DFT results

r²SCAN gives the (11-20) surface of Ti3HfCN3 (R3m) (7.7 Å film) a work function Φ of 3.1 eV.
GGA-PBEsol predicts that a theta-Al2O3(100) slab (film 5.7 angstroms in thickness) has a ⟨d_NN⟩ of 1.796 Å, a film thickness measured between the outermost atomic centers of 3.925 Å and a shortest interatomic distance d_min of 1.778 Å.
GGA-PBE predicts that the (11-20) surface of Sn2Si3C4Ge (P3m1) (3.4 Å film) has an electron affinity χ of 3.8 eV.
PBE+D3(BJ) predicts that an atomically thin sheet of MgSn2O3 (No. 12) (thickness of 2 layers) has a calculated E_g^dir of 1.592 eV.
GGA-PBE gives PtNiSi2 (Pmn21) an E_f of -0.6 eV per atom.
SevenNet-l3i5 (machine-learned potential) predicts that a Va(P)^{0} center in AlPS2Se2 (No. 81) (24-site supercell, all Δμ = 0 relative to the elemental phases) (remark: doubtful: it includes the strain energy of another functional's geometry) has a defect formation energy of 2.6 eV.
Measurements on GaSe (two tetralayers, P-6m2) find a band gap of 3.0 eV (few layers, film, 2 layers, 77 K, STS). DFT-LDA gives a sheet of GaSe (P-6m2) (2 layers) a calculated band gap E_g of 1.3 eV.
GGA-PBE gives InAlAsSb (No. 25) a calculated energy separation between the highest filled and lowest empty states of 0.045 eV.
Experimentally, Cu (Fm-3m) has a volume of 11.60 Å³/atom (diffraction). CHGNet 0.3.0 (machine-learned potential) gives Cu (Fm-3m) a V/N of 12 Å³ per atom.
MACE-MPA-0 (machine-learned potential) predicts that Al5InP4As2 (No. 8) has a Hill shear modulus of 38.64 GPa, a Young's modulus (Voigt–Reuss–Hill average) of 101.0 GPa, a highest zone-center phonon frequency of the computed cell of 410.4 cm⁻¹ and an excess enthalpy over a mechanical mixture of Cm In3P2As and Cm Al3P2As of 23.42 meV/atom.
SCAN gives ZrHf5N6 (No. 12) a V/N of 11 Å³ per atom.
GGA-PBE predicts that Hf2Zr2CN3 (No. 160) has a lattice parameter a of 3.250 Å and a unit-cell parameter c of 31.86 Å.